According to r2SCAN, SnTaNF4 (space group P4) has a ΔE_f of -2.32 eV/atom. According to r2SCAN, BaGe4 (space group No. 139) has a ΔE_f of -0.23 eV/atom. At the r²SCAN+rVV10 level, C2ON2 (space group No. 63) shows a ΔE_f of 0.03 eV/atom. According to r2SCAN, ZrNi4P2 (space group P42/mnm) has a ΔE_f of -0.85 eV/atom. According to r2SCAN, LaRuSiH (space group P4/nmm) has a ΔE_f of -0.86 eV/atom. At the r2SCAN level, NbTiB2 (space group No. 38) shows a ΔE_f of -0.88 eV/atom. At the r2SCAN level, Sb(OH)F2 (space group Cc) shows a ΔE_f of -1.84 eV/atom. According to r²SCAN+rVV10, NaCl-type SnSe has a ΔE_f of -0.44 eV/atom. Measurements on SnSe (Pnma) find a formation enthalpy of -88.7 kJ/mol (298.15 K). According to HSE06+D3, Na3TeF (space group No. 221) has a ΔE_f of -1.85 eV/atom. According to r2SCAN, Ag3Cs3P2 (space group No. 166) has a ΔE_f of -0.41 eV/atom. At the r²SCAN+rVV10 level, Pa2SnO6 (space group P-31m) shows a ΔE_f of -3.11 eV/atom. According to r²SCAN+rVV10, MnFeCoSi (space group F-43m) has a ΔE_f of -0.33 eV/atom. According to r²SCAN+rVV10, Ni3Sn-type Al3La has a ΔE_f of -0.48 eV/atom. Experimentally, it has a formation enthalpy of -176 kJ/mol, or -0.456 eV/atom (powder, direct calorimetry). At the r²SCAN+rVV10 level, GaHgAgSe3 (space group No. 5) shows a ΔE_f of -0.40 eV/atom. According to LDA, AuSr2LiSb2 (space group No. 187) has a ΔE_f of -0.97 eV/atom. At the r2SCAN level, ScBaKF6 (space group No. 44) shows a ΔE_f of -3.90 eV/atom. At the r2SCAN level, CuTi2 (space group No. 140) shows a ΔE_f of -0.01 eV/atom. When CuTi2 (I4/mmm) is measured, the formation enthalpy is -24.6 kJ/mol, or -0.08499 eV/atom (calorimetry). At the r2SCAN level, beta-K2SO4-type ZnCs2Cl4 shows a ΔE_f of -1.99 eV/atom. Experiment gives it a formation enthalpy of -1340.5 kJ/mol (298.2 K, solution calorimetry). At the r²SCAN+U level, Ni3MnO4 (space group Cmmm) shows a ΔE_f of -1.41 eV/atom. According to PBEsol, KCsS (space group No. 62) has a ΔE_f of -1.08 eV/atom. At the PBEsol level, Ti3N2 (space group No. 71) shows a ΔE_f of -1.68 eV/atom. According to r²SCAN+D4, GaHgCl4 (space group No. 2) has a ΔE_f of -1.18 eV/atom. At the rev-vdW-DF2 level, GaMgF3 (space group No. 221) shows a ΔE_f of -2.84 eV/atom. According to r²SCAN+D4, ScSiTe3 (space group No. 148) has a ΔE_f of -0.81 eV/atom.